[DFT-PBEsol] lanthanum bismuth oxide (La6BiO12) in No. 148: unit-cell parameter a = 10.38 Å, c lattice constant = 9.886 Å
[DFT-r2SCAN] Hf2ZrC2N in No. 156: unit-cell parameter a = 3.273 Å, c lattice constant = 8.014 Å
[DFT-r2SCAN] Cu2CdGeSe4 in Pmn21, Br substituting for Se (site 3 of 3), 1 in 16: unit-cell parameter a = 8.158 Å, lattice constant b = 6.944 Å, c lattice constant = 6.637 Å, mean dopant-site bond length (CN = 4) = 2.705 Å, ΔV/V (per-atom volumes) = 1.672 %
[DFT-PBEsol] CsCl2 in P-1: unit-cell parameter a = 4.707 Å, lattice constant b = 4.707 Å, c lattice constant = 10.72 Å
[DFT-r2SCAN] Ba-Sr-Pt-Zn compound BaSrPtZn in No. 160: unit-cell parameter a = 4.474 Å, c lattice constant = 24.52 Å
[DFT-r2SCAN] InGa3AsSb3 in No. 8: unit-cell parameter a = 7.479 Å, lattice constant b = 4.319 Å, c lattice constant = 14.30 Å, density = 5.494 g/cm3, average nearest-neighbor distance = 2.612 Å, mean interatomic distance between indium and its 4 nearest neighbouring atoms = 2.765 Å
[DFT-r2SCAN] rubidium sodium tantalum oxide (RbNaTa2O6) in No. 123, potassium incorporated on the rubidium sublattice, 1 of 4 replaced: unit-cell parameter a = 3.989 Å, c lattice constant = 7.971 Å, mean dopant-site bond length (CN = 12) = 2.838 Å, ΔV/V (per-atom volumes) = -0.385 %
[DFT-PBEsol] RhCu2Al4 in Cmmm, Fe substituting for Cu, 1 in 8: unit-cell parameter a = 6.000 Å, lattice constant b = 8.113 Å, c lattice constant = 4.054 Å, mean dopant-site bond length (CN = 12) = 2.613 Å, ΔV/V (per-atom volumes) = -0.523 %
[DFT-r2SCAN] full-Heusler VCo2Ga: unit-cell parameter a = 5.718 Å [lab value: a = 5.779 Å]
[DFT-r2SCAN] tantalum molybdenum silicide (TaMoSi) in No. 189: unit-cell parameter a = 6.911 Å, c lattice constant = 3.314 Å
[DFT-PBEsol] Pt2PdNi5 in R3m, Ag substituting for Ni (site 1 of 5), 20% Ag: unit-cell parameter a = 2.671 Å, c lattice constant = 50.81 Å, mean dopant-site bond length (CN = 12) = 2.726 Å, ΔV/V (per-atom volumes) = 5.631 %
[DFT-HSE06] Ga2BP3 in No. 156: unit-cell parameter a = 3.647 Å, c lattice constant = 9.053 Å, density = 3.873 g/cm3, average nearest-neighbor distance = 2.163 Å, shortest interatomic distance = 1.960 Å
[r2SCAN+D3(BJ)] VS2N3Cl2 in No. 2, phosphorus incorporated on the nitrogen sublattice (next to 1 S and 1 V), 8.33% P substitution: unit-cell parameter a = 5.624 Å, lattice constant b = 7.220 Å, c lattice constant = 7.743 Å, mean dopant-site bond length (CN = 2) = 2.164 Å, ΔV/V (per-atom volumes) = 4.358 %
[DFT-r2SCAN] rubidium zinc phosphide (RbZn4P3) in No. 166, carbon incorporated on the phosphorus sublattice (4-fold site), 1 of 12 replaced: unit-cell parameter a = 3.964 Å, c lattice constant = 35.40 Å, mean dopant-site bond length (CN = 4) = 2.021 Å, ΔV/V (per-atom volumes) = -2.593 %
[DFT-r2SCAN] In3Al3As4Sb2 in No. 3, zinc incorporated on the indium sublattice (next to 2 As and 2 Sb), 1 of 6 replaced: unit-cell parameter a = 5.963 Å, lattice constant b = 5.955 Å, c lattice constant = 9.604 Å, mean dopant-site bond length (CN = 4) = 2.578 Å, ΔV/V (per-atom volumes) = -2.002 %
[DFT-r2SCAN] lithium cadmium indium selenide (LiCdInSe3) in No. 8, chlorine incorporated on the selenium sublattice (next to 1 Cd, 2 In and 1 Li), 1 of 18 replaced: unit-cell parameter a = 14.05 Å, lattice constant b = 4.311 Å, c lattice constant = 5.975 Å, mean dopant-site bond length (CN = 4) = 2.739 Å, ΔV/V (per-atom volumes) = 0.889 %
[DFT-r2SCAN] Cu3AsSe4 in No. 215: unit-cell parameter a = 5.556 Å
[DFT-r2SCAN] Ir-Zn compound IrZn15 in No. 187, cadmium incorporated on the zinc sublattice (site 1 of 5), 1 of 45 replaced: unit-cell parameter a = 5.489 Å, c lattice constant = 8.625 Å, mean dopant-site bond length (CN = 12) = 2.781 Å, ΔV/V (per-atom volumes) = 1.099 %
[DFT-HSE06] ordered ZnS0.2Te0.8 in No. 44: unit-cell parameter a = 4.249 Å, lattice constant b = 21.27 Å, c lattice constant = 5.975 Å, density = 5.346 g/cm3, average nearest-neighbor distance = 2.540 Å, shortest interatomic distance = 2.368 Å
[DFT-r2SCAN] titanium niobium vanadium silicide (Ti2NbVSi4) in No. 47, lead incorporated on the titanium sublattice (next to 4 Nb and 8 Si), 25% Pb substitution: unit-cell parameter a = 3.549 Å, lattice constant b = 4.543 Å, c lattice constant = 7.577 Å, mean dopant-site bond length (CN = 12) = 2.971 Å, ΔV/V (per-atom volumes) = 6.201 %
[DFT-HSE06] rubidium gold oxide (Rb5Au3O2) in No. 55: unit-cell parameter a = 7.457 Å, lattice constant b = 14.45 Å, c lattice constant = 5.748 Å, density = 5.630 g/cm3, average nearest-neighbor distance = 2.742 Å, shortest interatomic distance = 2.012 Å [lab value: a = 7.364, b = 14.308, c = 5.679 Å (diffraction, on the paper's own axes)]
[DFT-r2SCAN] tantalum niobium carbide (Ta5NbC6) in No. 164: unit-cell parameter a = 3.155 Å, c lattice constant = 15.49 Å
[DFT-r2SCAN] La2Rh3AuSb4 in C222: unit-cell parameter a = 6.545 Å, lattice constant b = 6.571 Å, c lattice constant = 10.43 Å
[DFT-r2SCAN] Sr3Au2Al7 in C2/m, Sn substituting for Al (7-fold site), 1 in 21: unit-cell parameter a = 10.13 Å, lattice constant b = 5.786 Å, c lattice constant = 9.620 Å, mean dopant-site bond length (CN = 7) = 2.966 Å, ΔV/V (per-atom volumes) = 1.030 %